DFT results

## Sr₄PbO₅ (space group No. 139)
SevenNet-l3i5 (machine-learned potential) results
enthalpy of formation: -2.38 eV/atom

## AgCd₂GaS₄ (space group No. 6)
optB88-vdW results
calculated energy band gap: 0.00 eV
lab value: AgCd2GaS4 (Pmn21): band gap = 2.28 eV (single crystal, 297 K, optical absorption edge)

## S (space group No. 63)
HSEsol results
calculated energy band gap: 1.99 eV
lab value: S (Fddd): band gap = 2.6 eV (300 K)

## Pu₃Sn (space group No. 99)
PBEsol results
mean atomic volume: 23.5 Å³/atom

## MgO₄ (space group No. 10)
r2SCAN results
calculated density: 2.618 g/cm^3
average nearest-neighbor distance: 1.518 Å
lattice constant a: 2.893 Å
b: 2.805 Å
average distance from the Mg site to its 10 nearest neighbors: 2.285 Å

## C₁₆H₂₀S₂ (space group No. 2)
DSH results
calculated minimum direct band gap: 4.686 eV

## Pd₃Co₄Ni (space group No. 6)
PBEsol results
calculated density: 10.47 g/cm^3
average nearest-neighbor distance: 2.455 Å
lattice constant a: 5.254 Å
b: 2.603 Å
c lattice constant: 7.117 Å
conventional unit cell angle β: 90.21 degrees

## RhPS (space group No. 31)
PET-MAD-S 1.6 (machine-learned potential) results
polycrystalline shear modulus in the Voigt-Reuss-Hill approximation: 85.79 GPa
E_Hill: 217.4 GPa
Poisson's ratio from the Hill-averaged bulk and shear moduli: 0.267
speed of sound (longitudinal, polycrystalline): 6.773 km s⁻¹
polycrystalline transverse sound velocity: 3.817 km s⁻¹
Debye temperature Θ_D from the average sound velocity: 506.0 K

## MnFe₂Ge₃ (space group No. 65)
PBEsol results
speed of sound (longitudinal, polycrystalline): 6.107 km s⁻¹
polycrystalline transverse sound velocity: 3.424 km s⁻¹
Debye temperature Θ_D from the average sound velocity: 470.4 K

## Hf₂MoCoIr₂Si₃ (space group No. 38)
r2SCAN-L results
remark: doubtful: it includes the strain energy of another functional's geometry
enthalpy of formation: -0.80 eV/atom

## GaAl2P3 (space group P3m1), +0.8% uniaxial strain along [0001]
r2SCAN results
lattice constant a: 3.859 Å
c lattice constant: 9.539 Å
calculated density: 2.924 g/cm^3
average nearest-neighbor distance: 2.368 Å
minimum first-shell distance around P: 2.366 Å
maximum first-shell bond length around phosphorus: 2.382 Å

## BaZrO₃ (space group No. 140)
HSE06 results
lattice constant a: 5.928 Å
c lattice constant: 8.389 Å
calculated density: 6.231 g/cm^3
average nearest-neighbor distance: 2.260 Å
minimum first-shell distance around Zr: 2.097 Å
maximum first-shell bond length around zirconium: 2.097 Å
lab value: BaZrO3 (cubic, Pm-3m): density = 6.26 g/cm³ (theoretical (X-ray) density)

## Pd₃Sn₇ (space group No. 229)
r2SCAN results
mean atomic volume: 22.7 Å³/atom

## C6I6 (space group P21/c)
LDA results
calculated minimum direct band gap: 1.060 eV

## Kr (space group No. 194)
DD-RSH-CAM results
calculated minimum direct band gap: 12.55 eV
lab value: Kr (solid, Fm-3m): band gap = 11.61 eV

## In₅N₂P₃ (space group No. 44)
PBEsol results
enthalpy of formation: -0.03 eV/atom

## Cs₃LuF₆ (space group No. 225)
PET-MAD-S 1.6 (machine-learned potential) results
enthalpy of formation: -3.55 eV/atom

## ordered In₀.₂₅Sc₀.₇₅N (space group No. 160), +2.4% biaxial strain parallel to (0001)
SevenNet-l3i5 (machine-learned potential) results
energy difference ΔE with respect to the unstrained lattice: 12.55 meV atom⁻¹
mean in-plane stress (negative in compression): 5.406 GPa

## Cu₂GeAs₂ (space group No. 122)
MS2 results
enthalpy of formation: 0.15 eV/atom

## Au₂CdPbS₃Te (space group No. 8)
r2SCAN results
mean atomic volume: 27.2 Å³/atom

## CO₂-I, at 4 gigapascals
rVV10 results
calculated energy band gap: 6.81 eV

## ZrTe₂ (space group No. 166)
LDA results
compression modulus: 32 GPa

## Pb4CdS4Te (space group I4/m)
revTPSS results
calculated minimum direct band gap: 0.980 eV

## ilmenite NiTiO₃
vdW-DF2 results
maximum site-projected spin moment: 1.533 μ_B
lab value: ordered moment = 2.25 μB (powder, for Ni, neutron diffraction)